In$_{2}$AlP$_{2}$As (P3m1) by LAK (remark: doubtful: it includes the strain energy of another functional's geometry) -> formation energy -0.49 eV/atom
Ag$_{2}$HgSiSSe$_{3}$ (Cm) by r²SCANh -> onset of the high-absorption region (α ≥ 10/μm) 2.309 eV, spectral reflectance at 589 nm 25.93 %, index of refraction n for 589 nm light 3.036, extinction coefficient at 589 nm 0.326, index of refraction n for 193 nm light 2.124, extinction coefficient at 193 nm 1.450
Fe$_{2}$Pd (P$\bar{3}$m1), on the lattice of Fe2Ni by WC -> density of states N(E) averaged over approximately E$_{F}$ ± 0.2 eV 1.269 states/eV per atom, spin polarization near the Fermi level -46.54 %, largest on-site spin moment 2.632 Bohr magnetons
Pd$_{3}$AgCu$_{2}$Au$_{2}$ (R3m) by EAM (force field) -> C$_{11}$ 203.9 GPa, C$_{12}$ 123.8 GPa, C$_{13}$ 94.17 GPa, C$_{33}$ 230.0 GPa, C$_{44}$ 14.58 GPa
TiCu3 (Fm-3m) by PET-OMAD-S (machine-learned potential) -> formation energy -0.09 eV/atom
Mg$_{6}$Te$_{5}$Se (C2/m), -2.4% uniaxial strain along [010] by LDA -> calculated band-gap energy 0.30 eV
HfTiV$_{2}$N$_{4}$ (Pmm2), -0.8% uniaxial strain along [001] by PET-OMat-S (machine-learned potential) -> atomic volume 9.8 Å³ per atom
Pd$_{4}$Ag$_{5}$ (Immm) by LDA -> density of states N(E) averaged over approximately E$_{F}$ ± 0.2 eV 0.446 states/eV per atom
C$_{22}$H$_{12}$S$_{4}$ (P$\bar{1}$) by RS-DDH -> calculated band-gap energy 2.99 eV
TiCoCu$_{4}$ (F$\bar{4}$3m) by PBEsol -> formation energy 0.03 eV/atom
Fr2PdH4 (I4/mmm) by r²SCAN+rVV10 (remark: doubtful) -> directional harmonic mean hole mass ⟨1/m$_{h}$*⟩⁻¹ 5.050 m_e
Cs$_{2}$AuI$_{3}$Br$_{2}$ (P$\bar{1}$) by GW (G0W0@r²SCAN) -> calculated lowest direct bandgap 0.967 eV
RhFeNi$_{2}$O$_{6}$ (R3), R3 order with 100% unlike pairs by vdW-DF2 (remark: doubtful: so small a gap may close between the k-points) -> calculated band-gap energy 0.09 eV
ordered In$_{0.5}$Al$_{0.5}$P (P$\bar{4}$m2), +3% uniaxial strain along [001] by MACE-MPA-0 (machine-learned potential) -> atomic volume 23.7 Å³ per atom
Hf$_{4}$ZrTiS$_{2}$Se$_{10}$ (P1), +1% biaxial strain in the (001) plane by rev-vdW-DF2 -> strain energy 1.112 meV atom⁻¹, average in-plane stress (tensile positive) 0.805 GPa
Cd$_{2}$Zn$_{3}$STe$_{4}$ (R3m) by HSE06 -> calculated band-gap energy 1.06 eV
Zn$_{3}$SnSeTe$_{3}$ (R3m) by PBEsol -> density 6.904 g/cc, mean nearest-neighbour distance 2.809 Å, length of lattice vector a 4.042 Å, unit cell dimension c 39.60 Å, mean Zn-site bond distance (CN = 6) 2.817 Å
Ca$_{6}$W$_{2}$N$_{6}$O (R$\bar{3}$) by AM05 -> directional harmonic mean hole mass ⟨1/m$_{h}$*⟩⁻¹ 0.900 m_e
ZrCrAs (Pnma) by HSE06 -> atomic volume 17.0 Å³ per atom
Ni$_{3}$Ga$_{4}$O$_{6}$F$_{6}$ (I$\bar{4}$3m) by PBE+U -> formation energy -1.86 eV/atom
ZrMo$_{2}$CrN$_{4}$ (P3m1) by MACE-MPA-0 (machine-learned potential) -> bulk modulus B 294 GPa
Ta$_{3}$TiW$_{2}$C$_{3}$ (P3m1) by PBEsol -> formation energy -0.51 eV/atom
C10H6S2 (P-1), at 1 GPa by r²SCAN+D3(BJ) -> lowest zone-centre optic mode frequency (negative when imaginary) 44.28 cm⁻¹
Mn$_{3}$CdO$_{4}$ (R$\bar{3}$m) by PBEsol -> atomic volume 11.2 Å³ per atom
Sr4Zr3O10 (I4/mmm), +2% uniaxial strain along [100] by SCAN -> calculated band-gap energy 3.73 eV
RhAgNiAl$_{5}$ (P3m1), at 6 GPa by r²SCAN -> relative change in volume ΔV/V$_{0}$ -4.107 %
K3RhClF5 (Cm) by PBEsol -> lowest zone-centre optic mode frequency (negative when imaginary) -51.80 cm⁻¹, average high-frequency dielectric constant 2.176, n$_{avg}$ (long-wavelength limit, mean over directions) 1.475
LuRu$_{2}$GaC (Cmcm) by GAM (remark: doubtful: it includes the strain energy of another functional's geometry) -> formation energy -0.15 eV/atom
lacunar spinel Ti$_{4}$GaS$_{8}$ by PET-OMat-S (machine-learned potential) -> bulk modulus B 60 GPa
ordered Sn$_{0.75}$Ge$_{0.25}$Te (R3m) by PET-MAD-S 1.6 (machine-learned potential) -> atomic volume 32.2 Å³ per atom
C$_{4}$H$_{12}$Ag$_{2}$N$_{4}$O$_{8}$Pt (P2$_{1}$/c) by HSE06+D3 -> atomic volume 10.6 Å³ per atom; vs experiment: volume = 10.39 Å³/atom (120 K, diffraction)
Sn$_{2}$C$_{5}$Si (Pmm2) by PBEsol -> formation energy 1.01 eV/atom